First-principles data

Bi2S3 [#166], start: r²SCAN / GW (G0W0 from r2SCAN) / computed band gap: 1.33 eV; vs experiment: Bi2S3 (orthorhombic, Pnma): band gap 1.25 eV
LiAl(TeO3)2 [P3m1] / DD-RSH-CAM with spin-orbit coupling / computed band gap: 6.95 eV
NaMo2O6 [Fm-3m] / r2SCAN / computed band gap: 0.00 eV
LaYS3 [#161] / HSE06 / computed band gap: 3.55 eV; vs experiment: LaYS3 (P21/m): band gap 2.0 eV (at an unstated temperature)
Hg2P3Cl [#15] / HSE06 / computed band gap: 1.73 eV
MgIn2Se4 [#166] / HSE06 / computed band gap: 1.36 eV
Cu2MgSnSe4 [#121] / HSE06 / computed band gap: 0.98 eV
Ca2Cu2I [#187] / PBE / computed band gap: 0.00 eV
Na2HfF6 [P21/c] / HSE06 / computed band gap: 9.48 eV
Ba3Al2Ge2 [Immm] / r2SCAN / computed band gap: 0.00 eV
CsBiSb [C2/m] / r2SCAN+rVV10 / computed band gap: 0.21 eV
NiGeSe [P213] / r2SCAN / computed band gap: 0.00 eV
PbLaSbO6 [#149] / HSE06 / computed band gap: 3.85 eV
CsRbPdC2 [P3m1] / HSE06 / computed band gap: 2.56 eV
KNb2Cl11 [P-1] / HSE06 / computed band gap: 3.18 eV
Nb5Ga4 [#193] / r2SCAN / computed band gap: 0.00 eV
SeI2 [P42/mnm] / HSE06 / computed band gap: 1.48 eV
AlGeTe3 [#148] / r2SCAN+D4 / computed band gap: 1.43 eV
half-Heusler LiMgSb [#216] / r2SCAN / computed band gap: 1.53 eV
YAu2ScO4 [P2/m] / HSE06 / computed band gap: 3.01 eV
PON [I212121] / HSE06 / computed band gap: 6.69 eV
LiGeTaO5 [#9] / G0W0 with spin-orbit coupling / computed band gap: 6.25 eV
Na2InGaTe4 [#82] / DD-r2SCANH with spin-orbit coupling / computed band gap: 2.52 eV
MoSe2 [#157] / r2SCAN+rVV10 / computed band gap: 0.57 eV; vs experiment: MoSe2 (2H, P63/mmc): band gap 1.09 eV (bulk)
Na2MgF4 [#12] / rev-vdW-DF2 / computed band gap: 5.63 eV
LuAlC [#164] / r2SCAN / computed band gap: 0.71 eV
Na2Pd3AgIn2 [#115] / r2SCAN / computed band gap: 0.00 eV
AuAlTe2 [#122] / DD-r2SCANH with spin-orbit coupling / computed band gap: 1.04 eV
PtTiO4 [Cmmm] / HSE06 / computed band gap: 1.34 eV
KAu3S2 [#164] / DD-r2SCANH with spin-orbit coupling / computed band gap: 2.18 eV
BaSrO2 [#59] / r2SCAN / computed band gap: 2.67 eV
MgZn3Ti2O8 [P2221] / HSE06 / computed band gap: 4.17 eV